In experiments on ZrCo2 (Fd-3m), the volume is 13.89 Å³/atom (diffraction). We ran DFT-LDA on ZrCo$_{2}$ (Fd$\bar{3}$m) and found that its V/N is 12.8 Å³/atom.
When HfZr$_{3}$O$_{8}$ (C222) (-1.5% biaxial strain in the (100) plane) is calculated with HSE06@PBE, the theoretical energy gap is 5.94 eV.
When Ru2Si (Pnma) (+1% biaxial strain in the (100) plane) is calculated with DFT (PBEsol), the V/N is 13.0 Å³/atom.
When a freestanding sheet of Ge$_{4}$S$_{4}$Te$_{3}$Se is calculated with DFT-LDA (remark: doubtful), the vacuum work function is 4.87 eV.
We ran DFT (PBEsol) on zinc blende gallium antimonide (F$\bar{4}$3m) (+4.5% biaxial strain in the (001) plane, other dimensions held) and found that its lowest q = 0 optical phonon frequency ν$_{opt}$ (minus sign if imaginary) is 195.9 1/cm.
We ran DFT (PBEsol) on Ga (gallium) (Cmce) (-3.6% biaxial strain in the (001) plane, other dimensions held) and found that its lowest q = 0 optical phonon frequency ν$_{opt}$ (minus sign if imaginary) is 92.08 1/cm.
When AlIn3N4 (Cm) (-0.75% biaxial strain in the (010) plane) is calculated with r2SCAN meta-GGA, the cell parameter a is 12.51 angstrom, the lattice constant b is 3.446 angstrom, the cell length c is 5.911 angstrom, the density ρ is 6.301 g cm⁻³, the nearest-neighbor distance averaged over all atoms is 2.015 angstrom and the minimum first-shell coordination distance d$_{min}$ of N is 1.900 angstrom.
Experiment gives Nb2N3 (Pnma) a bulk modulus of 300 GPa (compression in a diamond anvil cell). When Nb$_{2}$N$_{3}$ (P$\bar{3}$m1) is calculated with DFT (PBEsol), the bulk modulus B is 318 GPa.
We ran DFT (PBEsol) on Be$_{2}$Zn$_{3}$S$_{4}$Se (R3m) (+1.6% uniaxial strain along [11-20]) and found that its cell length c is 45.25 angstrom, its density ρ is 3.910 g cm⁻³, its nearest-neighbor distance averaged over all atoms is 2.197 angstrom, its minimum first-shell coordination distance d$_{min}$ of Be is 2.081 angstrom, its maximum first-shell bond length around beryllium is 2.264 angstrom and its mean lateral strain ε$_{lat}$ is -0.428 %.
When BAlAsBi (P3m1) (on the lattice of BAlAsSb) is calculated with SevenNet-l3i5 (machine-learned potential), the lowest q = 0 optical phonon frequency ν$_{opt}$ (minus sign if imaginary) is 66.32 1/cm.
Experiment gives SnS2 (P-3m1) a highest zone-centre phonon of 339 cm⁻¹ (single crystal, room-temperature far-infrared reflectivity). When SnS$_{2}$ (tin(IV) sulfide) (Fd$\bar{3}$m) is calculated with DFT (PBEsol) (remark: without LO-TO splitting), the top zone-centre optical mode is 315 1/cm.
We ran DFT (PBE) on Sr$_{2}$BiTaO$_{6}$ (Pmm2) and found that its V/N is 17.5 Å³/atom.